Computed values

Task: estimate the SG4 result for MoIr3Al2 [P4/mmm, no. 123].
Answer: volume 14 Å³/atom

Q: What does SCAN give for CsInSe [P4/nmm]?
A: The volume is 38 Å³/atom.

Task: estimate the PBEsol result for Hg2Ge2PAs3 [P1, no. 1].
Answer: volume 24 Å³/atom

Q: What does HSE06 give for Sr2RuFeO6 [C2/m, no. 12] (+1% strain along the [100] axis, no transverse cell relaxation)?
A: The calculated band gap is 1.5 eV.

Q: What does rigid-ion Morse (force field) give for NiO [Fm-3m, no. 225] (biaxially strained by +1.6% in the (001) plane, cell otherwise fixed) (remark: not the ground state; without LO-TO splitting)?
A: The highest zone-center phonon frequency is 359 cm-1.
When NiO (Fm-3m) is measured, the highest zone-centre phonon is 399 cm⁻¹ (at room temperature, by infrared reflectivity, on a single crystal).

Q: What does PBEsol give for Ni3Bi [I4/mmm, no. 139]?
A: The elastic constant C13 is 140.9 GPa, the elastic constant C33 is 193.5 GPa, the elastic constant C44 is 40.33 GPa, the Poisson's ratio (Hill average) is 0.388, the longitudinal speed of sound in a polycrystal is 4.229 km/s and the transverse speed of sound in a polycrystal is 1.812 km/s.

Q: What does PET-OMat-S (machine-learned potential) give for Zr2As2Te [Immm, no. 71]?
A: The bulk modulus is 57 GPa.

Task: estimate the rev-vdW-DF2 result for MoO3 [Cmcm, no. 63] (uniaxial strain ∥ [100]: +1%).
Answer: energy relative to the unstrained cell 1.655 meV/atom and uniaxial stress, positive in tension 4.489 GPa